MACE-MPA-0 (machine-learned potential) predicts that FeGaIn2Te6 (P-6m2) has a volume of 31.2 Å³/atom.
DFT-PBEsol predicts that MoCaSr2O6 (Fm-3m) has a volume of 13.8 Å³/atom. When MoCaSr2O6 (P21/c) is measured, the volume is 13.79 Å³/atom (diffraction).
PBE+D3(BJ) predicts that WMoSe3Te (P3m1) (-1.6% uniaxial strain along [0001]) has a volume of 20.6 Å³/atom.
PET-OMat-S (machine-learned potential) gives TiV2 (Fd-3m) (-0.75% uniaxial strain along [111]) a volume of 15.0 Å³/atom.
DFT (r2SCAN) predicts that Sn3Si7 (I-4m2) has a volume of 24.0 Å³/atom.
MACE-MPA-0 (machine-learned potential) gives InSc3YN5 (Imm2) a volume of 12.5 Å³/atom.
DFT-PBEsol predicts that δ-TaN (Fm-3m) has a volume of 10.5 Å³/atom. Measurements on TaN (P6/mmm) find a volume of 11.31 Å³/atom (diffraction).
SevenNet-0 (machine-learned potential) gives ZnCd2SSe2 (Cm) (under biaxial strain of -1% in the (100) plane) a volume of 26.3 Å³/atom.
DFT-PBEsol predicts that GaZnScC2 (P-4m2) has a volume of 13.7 Å³/atom.
revPBE+D3(BJ) predicts that CO2 phase V has a volume of 7.8 Å³/atom. Experiment gives CO2 (Pa-3) a volume of 14.82 Å³/atom (150 K, diffraction).
SevenNet-l3i5 (machine-learned potential) gives AlMo2Zr3N6 (P3m1) a volume of 11.2 Å³/atom.
PET-OMat-S (machine-learned potential) gives HfSnO4 (P-4m2) a volume of 11.7 Å³/atom.
CHGNet 0.3.0 (machine-learned potential) predicts that WZ GaAs has a volume of 24.1 Å³/atom. In the lab, GaAs (F-43m) shows a volume of 22.59 Å³/atom (diffraction).
DFT-PBE gives KCoNiIn9 (P-6m2) (+2.4% biaxial strain in the (10-10) plane) a volume of 25.4 Å³/atom.
vdW-DF gives MnCrP2S6 (C2) (under biaxial strain of +0.5% in the (001) plane) a volume of 21.6 Å³/atom.
DFT (r2SCAN) gives TaO2Br (P4/mmm) a volume of 19.7 Å³/atom.
DFT-PBE predicts that TaOTe (Pmn2_1) has a volume of 18.4 Å³/atom.
DFT-PBEsol gives MoW7 (C2/m) (under biaxial strain of -2.4% in the (001) plane) a volume of 15.2 Å³/atom.
EAM (force field) gives TiCo (P-3m1) a volume of 14.5 Å³/atom.
DFT-PBE gives Ge4S2SeTe (I-4m2) (at 2 GPa) a volume of 21.9 Å³/atom.
MACE-MPA-0 (machine-learned potential) gives Co3Pt4Fe (P-4m2) (under biaxial strain of +0.75% in the (001) plane) a volume of 13.8 Å³/atom.
DFT-PBE gives SnZrPb2O6 (P4mm) (ordered P4mm structure with 67% unlike-atom pairs) a volume of 14.6 Å³/atom.
DFT (LDA) predicts that FeLiP (P4/nmm) (ε_[001] = -3%, uniaxial) has a volume of 12.3 Å³/atom.
DFT (LDA) gives Sc3BSn (Pm-3m) (ε_[111] = +2%, uniaxial) a volume of 19.1 Å³/atom. As measured, unstrained Sc3BSn (Pm-3m) has a volume of 19.10 Å³/atom (diffraction).
PBE+U gives RuCoBa3O6 (C2/c) a volume of 15.8 Å³/atom.
DFT-PBEsol gives YSc4N5 (I4/mmm) (ε_[001] = -1%, uniaxial) a volume of 11.8 Å³/atom.
MACE-MPA-0 (machine-learned potential) gives CuAl2-type Mo2B (under biaxial strain of +1% in the (001) plane) a volume of 12.1 Å³/atom. In the lab, unstrained Mo2B (I4/mcm) shows a volume of 12.15 Å³/atom (diffraction).
SevenNet-l3i5 (machine-learned potential) predicts that InAuSeTe (P3m1) (at 8 GPa) has a volume of 25.2 Å³/atom.
DFT-PBE predicts that CuIn4GaS8 (F-43m) (+2% biaxial strain in the (111) plane) has a volume of 22.4 Å³/atom.
PET-OMat-S (machine-learned potential) predicts that AuAgS (Fddd) (under biaxial strain of +2.4% in the (001) plane) has a volume of 21.7 Å³/atom.
r2SCAN+rVV10 predicts that B2 MgAg (Pm-3m) (at 8 GPa) has a volume of 16.2 Å³/atom. Experiment gives MgAg (Pm-3m) at ambient pressure a volume of 18.00 Å³/atom (diffraction).
DFT (LDA) predicts that NbTaTiC3 (I4mm) has a volume of 10.5 Å³/atom.